DFT results

Ga7P4As3 in R3m | DFT (r2SCAN) | mean atomic volume 21.3 A^3/atom
Sc2HfC2 in Immm | OFR2 | mean atomic volume 15.1 A^3/atom
purple plague (AuAl2) in Fm-3m, +2.4% biaxial strain in the (001) plane | SevenNet-l3i5 (machine-learned potential) | mean atomic volume 18.8 A^3/atom [measured: unstrained AuAl2 (Fm-3m): volume = 18.00 Å³/atom (diffraction)]
Ni6Cu2C in Fm-3m | revTPSS | mean atomic volume 10.1 A^3/atom